[DFT (PBEsol)] In3GaS6 in R3, #146: lowest zone-center optical phonon frequency (negative if imaginary) = 63.90 cm^-1
[r2SCAN+D3(BJ)] Li4AuNI2 in Immm, #71 (remark: doubtful: it includes the strain energy of another functional's geometry): formation energy = -0.90 eV/atom
[r2SCAN+D3(BJ)] TiPt2S2Se4 in P3m1, #156, under biaxial strain of -0.5% in the (0001) plane (remark: without LO-TO splitting): highest-frequency Γ mode without LO–TO splitting = 337 cm^-1
[rev-vdW-DF2] Ru2Si in I4/mmm, #139, at the lattice parameters of Pt2Si: lowest zone-center optical phonon frequency (negative if imaginary) = 133.6 cm^-1
[r2SCAN meta-GGA] GaZrCN in R3m, #160: volumetric mass density = 5.872 g/cm³, mean nearest-neighbour distance = 2.046 angstrom, a-axis lattice constant = 3.338 angstrom, lattice parameter c = 16.44 angstrom, mean Ga-site bond distance (CN = 6) = 2.521 angstrom
[r2SCAN+D3(BJ)] HfTiSn2C4 in P3m1: m_h* (harmonic average over directions) = 0.495 mₑ
[PET-OMAD-S (machine-learned potential)] Zr5MoN6 in P-3m1, #164: lowest zone-center optical phonon frequency (negative if imaginary) = 91.95 cm^-1
[OFR2] rock-salt HfN in Fm-3m, +1.2% uniaxial strain along [111]: average volume per atom = 11.4 Å³/atom; vs measured: unstrained HfN (Fm-3m): volume = 11.53 Å³/atom (diffraction)